Calculated properties

We ran r2SCAN+rVV10 on Tl₃SbO₄ (P2/c) and found that its calculated electronic band gap is 1.1 eV.

When Cu₂ZrCl₆ (C2) is calculated with HSE06 hybrid DFT, the calculated electronic band gap is 3.1 eV.

We ran r2SCAN meta-GGA on NiCuZn (P4mm) and found that its calculated electronic band gap is 0.0 eV.

We ran HSE06 hybrid DFT on Sr₃CrN₄ (Pbca) and found that its calculated electronic band gap is 2.5 eV.

In the lab, KI (rocksalt, Fm-3m) shows a band gap of 6.0 eV. When CsCl-type KI is calculated with DD-RSH-CAM with spin-orbit coupling, the calculated electronic band gap is 5.8 eV.

We ran DD-r2SCANH on ScO(OH) (Cmc2₁) and found that its calculated electronic band gap is 7.8 eV.

In experiments on BeTe (F-43m), the band gap is 2.8 eV (indirect). When B3 BeTe is calculated with HSE06 hybrid DFT, the calculated electronic band gap is 2.7 eV.

Experiment gives RbLaS2 (R-3m) an optical gap of 3.84 eV (at room temperature, from photoluminescence excitation spectra, on an Eu-doped single crystal). We ran r2SCAN meta-GGA on RbLaS₂ (R-3m) and found that its calculated electronic band gap is 3.0 eV.

We ran r2SCAN+U on K2CoO2 (Ibam) and found that its calculated electronic band gap is 2.2 eV.

When Sc₃IrGa₃Ge₂ (Ima2) is calculated with r2SCAN meta-GGA, the calculated electronic band gap is 0.0 eV.

We ran HSE06 hybrid DFT on Li₂Mg₂AlP₃ (Imm2) and found that its calculated electronic band gap is 2.2 eV.

When Ba2PtHg (Fm-3m) is calculated with r2SCAN meta-GGA, the calculated electronic band gap is 0.0 eV.

When Zn2ZrTiN4 (Pc) is calculated with HSE06+D3, the calculated electronic band gap is 2.7 eV.

We ran HSE06 hybrid DFT on Sr₃Sb₂O₃ (P6₃) and found that its calculated electronic band gap is 2.3 eV.

As measured, CsCdBr3 (P63/mmc) has an optical gap of 4.1 eV (experimental value quoted from earlier work). When CsCdBr3 (P63/mmc) is calculated with HSE06 hybrid DFT, the calculated electronic band gap is 4.1 eV.

We ran HSE06 hybrid DFT on SrLuCuSe₃ (Cmcm) and found that its calculated electronic band gap is 1.9 eV.